Simulation summary

| crystal | symmetry | case | method | remark | magnetic moment per atom [Bohr magnetons per atom] | measured |
|---|---|---|---|---|---|---|
| Ti3Mn2Fe | P4/mmm | -3% biaxial strain in the (001) plane | LDA (VWN) | - | 0.00 | - |
| NaTbO2 | I41/amd | +1% biaxial strain in the (001) plane, other dimensions held | LDA (VWN) | - | 1.50 | - |
| CrFe2ScN | P4/mmm | - | r²SCAN | - | 0.34 | - |
| Ti2CoSi | F-43m | on the lattice of Ti2CoGa | LDA | - | 0.71 | - |
| GdFe2 | Fd-3m | - | HSE06 | not the ground state | 3.74 | saturation moment per atom 1.18 μB (C15 Laves phase) |
| LiReCl6 | C2/m | - | rVV10 | - | 0.25 | - |
| cubic Mn1 Zn12 | Im-3, cubic | - | AM05 | - | 0.17 | - |
| tetragonal Al2 Co3 Ge1 | P4/mmm, tetragonal | - | rSCAN | - | 0.27 | - |
| ZnMn2SnO6 | R3 | - | B1WC | - | 0.80 | - |
| orthorhombic Eu1 Ge2 Ir1 Ru1 | F222, orthorhombic | - | HSE06 | - | 1.40 | - |
| cubic Al1 Co2 Si1 | Fm-3m, cubic | +1.6% equibiaxial strain in (110), other strain components zero | LDA | - | 0.24 | - |
| monoclinic Pt2 S6 V1 | C2/m, monoclinic | using the SnPt2S6 cell parameters | LDA | - | 0.11 | - |
| tetragonal Co6 Lu1 Sc1 Ti4 | I4/mmm, tetragonal | under 2.5 GPa | rVV10 | - | 0.33 | - |
| trigonal Co3 Cu8 Ni1 | P-3m1, trigonal | - | GGA-PBEsol | - | 0.38 | - |
| trigonal Cr2 Fe1 | P-3m1, trigonal | under 2.5 GPa | GGA-PBEsol | - | 0.58 | - |
| tetragonal C2 Eu1 | I4/mmm, tetragonal | +1% isotropic strain within the (001) plane | r²SCAN | - | 2.28 | unstrained C2 Eu1 (C2/c): saturation moment per atom 2.233 μB (ceramic, 2.5 K, vibrating sample magnetometry up to 14 T) |
| LiLa2FeO6 | R-3 | - | optPBE-vdW | not the ground state | 0.30 | - |
| cubic Cr1 Ir3 | Pm-3m, cubic | - | HSE06 | doubtful | 0.37 | - |
| tetragonal Ir3 Mn1 | P4/mmm, tetragonal | +0.75% isotropic strain within the (110) plane | MS1 | not the ground state | 0.00 | - |
| tetragonal Ga2 Ta1 Ti4 V1 | I4/mmm, tetragonal | - | r2SCAN+SOC | - | 0.28 | - |
| hexagonal Cu1 Ru2 | P-6m2, hexagonal | using the Ru2Rh cell parameters | LDA | - | 0.00 | - |
| TiTa2CN2 | P3m1 | - | GGA-PBEsol | - | 0.09 | - |
| MgCoMn3O8 | P63mc | - | r2SCAN0 | not the ground state | 0.92 | - |
| Ti2Nb3N5 | P-6m2 | - | mBEEF | - | 0.19 | - |